First-principles data

Al5GaAs6 (Pmm2, No. 25); DFT (PBEsol); volume 23 Å³ per atom
MoHfCN (P3m1, No. 156); PET-OMAD-S (machine-learned potential); volume 11 Å³ per atom
GaInS3 (C2/m, No. 12), ε_biax = +0.5% in the (001) plane; PET-OMAD-S (machine-learned potential); volume 22 Å³ per atom
Li3Sb (P4/mmm, No. 123); DFT (r2SCAN); volume 18 Å³ per atom; vs observed: Li3Sb (Fm-3m): volume 17.64 Å³/atom (diffraction)
SiO2 (P212121, No. 19), ε_biax = -1.5% in the (100) plane; non-SCC DFTB (tight binding); volume 13 Å³ per atom; vs observed: unstrained SiO2 (P212121): volume 15.57 Å³/atom (diffraction)
SnZrPb2O6 (I4mm, No. 107), ε_biax = +1% in the (001) plane; DFT-LDA; volume 14 Å³ per atom
ZnAl2SiO6 (I4/m); DFT-LDA; volume 10 Å³ per atom
WSnS4 (P2/m, No. 10), at 2 gigapascals; DFT-LDA; volume 19 Å³ per atom
rock salt VC, ε_biax = +1.6% in the (001) plane; PET-MAD-S 1.6 (machine-learned potential); volume 9 Å³ per atom; vs observed: unstrained VC (Fm-3m): volume 9.14 Å³/atom (diffraction)
Zn2PdLi (Fm-3m, No. 225), at 5 gigapascals; DFT (r2SCAN); volume 13 Å³ per atom
ScAgGe (P-62m); vdW-DF-C09; volume 18 Å³ per atom
ordered Mg0.25Cd0.25Zn0.5O (P1, No. 1), P1 configuration, 47% heteroatomic pairs; DFT (PBE); volume 13 Å³ per atom
TiPb9O11 (P4, No. 75), ε_biax = -1.5% in the (001) plane; PBE+D3(BJ); volume 19 Å³ per atom
GeSiO4 (Cmmm), -1% biaxial strain in the (001) plane; PET-OMat-S (machine-learned potential); volume 9 Å³ per atom
ordered Hf0.2Zr0.8O2 (I4/m, No. 87), ε_biax = +1.5% in the (001) plane; PET-OMat-S+D3(BJ) (machine-learned potential); volume 11 Å³ per atom
InVTe4 (P2/m), +1.5% biaxial strain in the (001) plane; PBE+D3(BJ); volume 28 Å³ per atom